First-principles data

crystal	symmetry	system	functional	result	experiment
BeGaAlSe4	No. 82	(001) in-plane biaxial strain of +1.6%, no out-of-plane cell relaxation	B3LYP+SOC	calculated minimum direct band gap 2.597 eV; E(ε) − E(0) 3.931 meV atom⁻¹; half-trace of the in-plane stress tensor (compression negative) 1.603 GPa	-
zinc-blende InP	No. 216	shear strain of +5.4% between the [001] and [110] directions	HSEsol	calculated minimum direct band gap 1.220 eV; E(ε) − E(0) 11.06 meV atom⁻¹; stress in shear 2.620 GPa	unstrained InP (cubic (-43m), F-43m): band gap 1.35 eV
wurtzite MgTe	No. 186	shear strain of +1.5% between the [11-20] and [1-100] directions	DFT (PBEsol)	calculated minimum direct band gap 2.377 eV	unstrained MgTe (β, wurtzite, P63mc): band gap 3.49 eV (direct)
RaSrSTe	R3m	+3% uniaxial strain along [0001]	B3LYP	calculated minimum direct band gap 3.350 eV	-
GaScIn2N4	Cm	+1% biaxial strain in the (100) plane	HSE06 hybrid DFT	calculated minimum direct band gap 2.539 eV; E(ε) − E(0) 3.236 meV atom⁻¹; half-trace of the in-plane stress tensor (compression negative) 4.449 GPa	-
Sr2Sc2O5	No. 12	-	DFT (PBEsol)	calculated minimum direct band gap 3.813 eV	-
cubic perovskite CsCdCl3	-	-	GW (G0W0@PBE)	calculated minimum direct band gap 4.389 eV	CsCdCl3 (P63/mmc): optical gap 4.75 eV (optical absorption)
Sn3Si5GeC3	Cm	-	HSE06 hybrid DFT	calculated minimum direct band gap 0.275 eV	-
PbO2	No. 58	at 4.5 GPa	AM05	calculated minimum direct band gap 0.389 eV	-
CaMg7O8	No. 156	-	r2SCAN0+SOC	calculated minimum direct band gap 6.191 eV	-
PbSe2	No. 205	biaxial ε_∥ = +2.4%, (111) plane	HSE06 hybrid DFT	calculated minimum direct band gap 1.159 eV; E(ε) − E(0) 3.765 meV atom⁻¹; half-trace of the in-plane stress tensor (compression negative) 0.811 GPa	-
SrB2ZrS3O3	No. 1	-	PBE0-1/3	calculated minimum direct band gap 4.891 eV; Voigt–Reuss–Hill shear modulus 31.41 GPa; polycrystalline Young's modulus (Hill) 80.29 GPa; ν_H 0.278; longitudinal sound velocity v_l (polycrystalline) 5.447 km s⁻¹; polycrystalline shear wave velocity 3.019 km s⁻¹	-
PCl3	P-1	-	PBE0	calculated minimum direct band gap 5.492 eV	-
InGaSeTe	No. 156	(0001) in-plane biaxial strain of -1.5%, no out-of-plane cell relaxation	DD-r2SCANH+SOC	calculated minimum direct band gap 0.959 eV	-
Sc3In2GaN6	P3m1	+3.38% shear strain between [1-100] and [0001]	LC-ωPBE	calculated minimum direct band gap 7.284 eV	-
Cu2CdGeS2Se2	No. 42	biaxial ε_∥ = -3.6%, (001) plane	CAM-B3LYP	calculated minimum direct band gap 3.955 eV; E(ε) − E(0) 16.79 meV atom⁻¹; half-trace of the in-plane stress tensor (compression negative) -3.499 GPa	-
Al3PAsSb	P3m1	-	PBE0	calculated minimum direct band gap 1.942 eV	-
FrK4Br5	No. 71	-	PBEsol0	calculated minimum direct band gap 5.819 eV	-
AlP	No. 136	uniaxial ε_[001] = +3%, ε_⊥ = 0	DFT-LDA	calculated minimum direct band gap 1.375 eV	unstrained AlP (F-43m): smallest direct gap 3.62 eV
chalcopyrite BeCN2	-	-	DFT (PBEsol)	calculated minimum direct band gap 3.677 eV	-
TlAuI2	No. 12	+1% [001] uniaxial strain	HSE06 hybrid DFT	calculated minimum direct band gap 2.913 eV	-
ZnTe	No. 59	-	HSE06 hybrid DFT	calculated minimum direct band gap 2.149 eV	ZnTe (F-43m): band gap 2.26 eV
BaCd2O3	No. 71	-	HSE06 hybrid DFT	calculated minimum direct band gap 1.857 eV	-
Bi3O4Br	No. 123	-	HSE06 hybrid DFT	calculated minimum direct band gap 2.668 eV; median optical transition energy 7.274 eV	-